Bi6O8Te in R-3 / LAK / electron band mass 0.59 m_0
Li4CdN2 in C2/m, (0001)-plane biaxial strain: +2.4% / MN15-L / threshold energy for strong absorption (10 per micrometer) 2.170 eV / optical reflectance for 589 nm light 29.46 % / refractive index at 589 nm 3.328 / refractive index at 193 nm 1.384 / imaginary refractive index (193 nm) 1.109
VMnIrAu in Pmmm / DFT-PBEsol (remark: doubtful) / magnetic moment per atom 0.43 μB/atom
Na2NiS2 in Ibam / DFT-r2SCAN (remark: not the ground state; doubtful; without LO-TO splitting) / maximum zone-center phonon frequency (no LO-TO splitting) 319 cm-1
Pd4Cu3Sn in I4/mmm / PET-MAD-S 1.6 (machine-learned potential) / lowest zone-center optical phonon frequency (negative if imaginary) 75.79 cm-1
MgSc2SnO6 in P-3m1 / GW (G₀W₀@HSE06) / calculated smallest direct gap 2.933 eV / median ħω of optical transitions 10.35 eV
orthorhombic Bi2Se3 in Pnma, +2.25% shear strain between [010] and [001] / DFT-HSE06 / calculated VBM–CBM gap 1.50 eV [measured: unstrained Bi2Se3 (rhombohedral tetradymite, R-3m): band gap 0.22 eV (10 K, luminescence)]
ZrW2O8 (zirconium tungstate) in P-3m1 / LDA+U (remark: doubtful) / reciprocal of the direction-averaged inverse hole effective mass 4.133 m_0
Au2Ga in Fm-3m / BLYP / V/N 21.1 Å³/atom [measured: Au2Ga (Cmc21): volume 16.81 Å³/atom (diffraction)]
TiBr2I2 in Cmmm, +1.8% shear strain between [001] and [100] / r2SCAN+D3(BJ) / reciprocal of the direction-averaged inverse hole effective mass 1.239 m_0 / strain energy per atom 0.236 meV atom⁻¹ / shear stress 0.124 GPa
WS2 in P-6m2, at 3 GPa / mTASK / electron band mass 0.61 m_0
Rb2LiPF6 in Fm-3m / DFT-HSE06 (remark: doubtful) / reciprocal of the direction-averaged inverse hole effective mass 2.546 m_0
C12H16CdN2S8 in C2/m, (010)-plane biaxial strain: -1.6% / rVV10 / electron band mass 1.39 m_0
RuCuF6 in P-31c / SevenNet-0 (machine-learned potential) (remark: without LO-TO splitting) / maximum zone-center phonon frequency (no LO-TO splitting) 541 cm-1
Ga4TaNb3O16 in C2, -3.6% uniaxial strain along [001] / DFT-r2SCAN / electron band mass 1.26 m_0
MnTiSb2 in P-3m1, on the lattice of MnHfSb2 / TASK / D(E) averaged from about 0.2 eV below to about 0.2 eV above EF 0.386 states/eV per atom / average Fermi velocity 2.909 10⁵ m/s / spin polarisation near the Fermi level 59.98 % / largest single-site spin moment (m_max) 4.269 μB